Calculated properties

Q: What does DFT-PBEsol give for La6IrO12 (R-3) (+2.4% uniaxial strain along [0001])?
A: The calculated band gap is 0.57 eV.

Task: estimate the DFT (LDA) result for In4P2AsSb (P3m1) (-1% biaxial strain in the (0001) plane).
Answer: calculated band gap 0.00 eV

Q: What does HSE12s give for LiGaGe (F-43m)?
A: The calculated band gap is 0.38 eV.

Task: estimate the DFT-HSE06 result for Hf2N2Se (P63/mmc).
Answer: calculated band gap 1.47 eV

Task: estimate the DFT-HSE06 result for ZnHgSn2P3Sb (P1).
Answer: calculated band gap 0.60 eV

Q: What does DFT-HSE06 give for Al2CO (I-42d) (under uniaxial strain of +1% in the [100] direction)?
A: The calculated band gap is 2.85 eV.

Task: estimate the DFT-HSE06 result for AlB2-type TaB2 (+2.4% biaxial strain in (10-10), no Poisson relaxation).
Answer: calculated band gap 0.00 eV
Measurements on unstrained TaB2 (P6/mmm) find a band gap of 0 eV (metallic, no gap).

Q: What does WC give for TaP (I41md) (under uniaxial strain of -1.6% in the [110] direction)?
A: The calculated band gap is 0.00 eV.
As measured, unstrained TaP (I41md) has a band gap of 0 eV (metallic, no gap).

Q: What does DFT-PBEsol give for KRhSe2 (R-3m) (at the lattice parameters of RbRhSe2)?
A: The calculated band gap is 0.65 eV.

Q: What does DFT-HSE06 give for Zr3NbN4 (Pm-3m) (at the lattice parameters of Ti3NbN4)?
A: The calculated band gap is 0.00 eV.

Task: estimate the rVV10 result for GeClBr (C2/m) (at 2 GPa).
Answer: calculated band gap 2.12 eV

Task: estimate the DD-r²SCANH result for LaBiO4 (C2/c).
Answer: calculated band gap 3.02 eV

Task: estimate the r²SCANh result for AsP5 (Cm).
Answer: calculated band gap 0.74 eV

Task: estimate the r²SCAN+rVV10 result for RaAlInTe4 (I222).
Answer: calculated band gap 1.57 eV

Task: estimate the rVV10 result for Pt4Te3SSe4 (Cm).
Answer: calculated band gap 0.00 eV

Task: estimate the HISS result for Au3Ga3SSe5 (Cm) (at the lattice parameters of In3Ga3SSe5).
Answer: calculated band gap 0.00 eV

Q: What does DFT-r2SCAN give for CaRu2Zn2B (P4/mmm)?
A: The calculated band gap is 0.00 eV.

Q: What does LC-ωPBE give for MgCu2HfTe4 (I-42m) (-3% biaxial strain in the (001) plane)?
A: The calculated band gap is 6.02 eV.

Q: What does DFT-PBEsol give for Ta5Hg (P4/mmm) (at the lattice parameters of Zr5Hg)?
A: The calculated band gap is 0.00 eV.

Task: estimate the DFT-HSE06 result for ZrAu2Zn (P4/mmm).
Answer: calculated band gap 0.00 eV

Task: estimate the HSE06+D3(BJ) result for ZrS2 (R-3m) (+0.5% biaxial strain in the (0001) plane).
Answer: calculated band gap 1.46 eV
Experiment gives unstrained ZrS2 (C6, P-3m1) a band gap of 1.68 eV (indirect).

Q: What does DFT-HSE06 give for RbBeP (P-6m2)?
A: The calculated band gap is 1.69 eV.

Q: What does vdW-DF-cx give for CsAuSe3 (C2/c)?
A: The calculated band gap is 0.76 eV.

Q: What does WC give for LaPbO2Br (I4mm) (ε_biax = +2% in the (001) plane)?
A: The calculated band gap is 2.64 eV.

Q: What does DD-r²SCANH give for Mg2CdZn2Se5 (R3m) (ε_biax = +1.5% in the (0001) plane)?
A: The calculated band gap is 2.75 eV.

Task: estimate the DFT-HSE06 result for MgCdS2 (I-42d).
Answer: calculated band gap 3.23 eV

Q: What does r²SCAN+SOC give for Ca2AgZn3 (R-3m)?
A: The calculated band gap is 0.00 eV.

Task: estimate the DFT-HSE06 result for Ba3Lu4O9 (R3).
Answer: calculated band gap 5.00 eV
Experimentally, it has a band gap of 5.64 eV (powder, diffuse reflectance).

Task: estimate the DFT-HSE06 result for Cr2InB (P63/mmc).
Answer: calculated band gap 0.00 eV

Task: estimate the DFT-HSE06 result for WPt2Se4Te2 (C2/m).
Answer: calculated band gap 0.00 eV

Q: What does DFT-HSE06 give for MgZr2Rh (P4mm)?
A: The calculated band gap is 0.00 eV.

Task: estimate the DFT-r2SCAN result for Ag2ZnGeS2Se2 (Fmm2).
Answer: calculated band gap 0.44 eV